Calculated properties

r2SCAN meta-GGA predicts that LuAu2O4 (I41/a) has a volume per atom of 12.5 Å3/atom.

SevenNet-l3i5 (machine-learned potential) predicts that KInF3 (R-3) (remark: without LO-TO splitting) has a maximum zone-center phonon frequency (no LO-TO splitting) of 426 1/cm.

OFR2 predicts that AlSe2 (Pa-3) has a computed VBM–CBM gap of 0.00 eV.

SevenNet-l3i5 (machine-learned potential) predicts that VCrIr6 (P4/mmm) (remark: without LO-TO splitting) has a maximum zone-center phonon frequency (no LO-TO splitting) of 253 1/cm.

r2SCAN+rVV10 gives Fe2Sb3 (R-3c) (remark: doubtful) a volume per atom of 20.6 Å3/atom.

SCAN+rVV10 gives CuTlSeS (P-4) a computed VBM–CBM gap of 0.00 eV.

HSE06+D3 predicts that Hf2Sn2S5Se3 (P3m1) has a computed VBM–CBM gap of 1.35 eV.

SevenNet-0 (machine-learned potential) predicts that KZnInCl6 (P312) has a minimum optical phonon frequency ω_min at the Γ point (imaginary modes negative) of 56.64 1/cm.

HSE03 predicts that Zr2Ir2SnAl (P-6m2) has a computed VBM–CBM gap of 0.00 eV.

PET-MAD-S 1.6 (machine-learned potential) predicts that Ga2Al2P3Sb (R3m) (remark: without LO-TO splitting) has a maximum zone-center phonon frequency (no LO-TO splitting) of 445 1/cm.

DFT-LDA predicts that UPdSn (P6/mmm) (remark: doubtful: it includes the strain energy of another functional's geometry) has an energy difference ΔE with respect to the P63/mmc phase of 135.6 meV atom⁻¹.

MACE-MPA-0 (machine-learned potential) gives Pb3Zn2CdS3Se3 (Cm) (remark: without LO-TO splitting) a maximum zone-center phonon frequency (no LO-TO splitting) of 271 1/cm.

DFT (PBEsol) gives WCo7 (Fm-3m) ((001)-plane biaxial strain: +2%) a ΔE vs. the undeformed cell of 6.564 meV atom⁻¹ and a mean biaxial stress (tension positive) of 5.090 GPa.

optPBE-vdW gives Ni6ZnIn (P-6m2) (spins alternating (0001) planes) a total magnetic moment per atom of 0.00 μB per atom.

DFT-LDA predicts that YPd5Al2 (I4/mmm) has a density of states within about 0.2 eV of the Fermi energy of 0.272 states/eV per atom.

SG4 predicts that Y3Ru2Zn4 (C2/m) has a computed VBM–CBM gap of 0.00 eV.

rMS-RPBEl predicts that PtAuF4 (C2/m) has a heat of formation of -0.61 eV atom⁻¹.

Experiment gives unstrained UPtSn (F-43m) a volume of 24.14 Å³/atom (diffraction). PET-OMat-S (machine-learned potential) gives UPtSn (P-62m) (+0.5% uniaxial strain parallel to [1-100]) a volume per atom of 22.3 Å3/atom.

DD-r2SCANH gives C18H14N2S4 (P21/c) ((100)-plane biaxial strain: +0.5%) a computed minimum vertical band gap of 4.077 eV.

r2SCAN meta-GGA gives Ga3PAsSb (P3m1) (P3m1-ordered, unlike-pair fraction 8%) a heat of formation of -0.34 eV atom⁻¹.

HISS gives Sc4SbTe4 (C2/m) a computed VBM–CBM gap of 0.00 eV.

DFT (PBEsol) gives CoNiV2Sb4 (P312) (remark: doubtful: it relaxed to a cell whose proportions differ from the given one's by over 8%) a volume per atom of 17.8 Å3/atom.

r2SCAN+D3(BJ) predicts that WNb2S6 (P-6m2) (pressurized to 1.5 GPa) has a volume per atom of 18.7 Å3/atom.

HSE06 hybrid DFT gives SrHfS3 (Cmcm) a computed VBM–CBM gap of 1.78 eV.

DFT (PBEsol) gives MnRh3Ga2 (P-3m1) (spins up-down-up-down) a maximum local spin moment of 3.584 Bohr magnetons and a density of states within about 0.4 eV of the Fermi energy of 0.393 states/eV per atom.

DFT (PBEsol) gives Ga3Al3N4Sb2 (P3m1) a volume per atom of 15.6 Å3/atom.

DFT (PBEsol) predicts that WIrCoCu (F-43m) has a computed VBM–CBM gap of 0.00 eV.

r2SCAN meta-GGA predicts that zinc-blende MnTe ((111)-plane biaxial strain: +0.75%) has a total magnetic moment per atom of 2.50 μB per atom.

revTPSS predicts that Sn5S2Se2Te (R3m) (+1.6% biaxial (10-10) strain at constant perpendicular cell length) has a computed minimum vertical band gap of 0.386 eV.

rVV10 gives NbW2MoTe8 (P3m1) a minimum optical phonon frequency ω_min at the Γ point (imaginary modes negative) of 14.96 1/cm.

vdW-DF2 gives SnSb4Te7 (P-3m1) a volume per atom of 37.8 Å3/atom.

PBE0-1/3 predicts that LaSiO (R-3m) has a computed minimum vertical band gap of 2.283 eV and a median energy of optical transitions of 5.301 eV.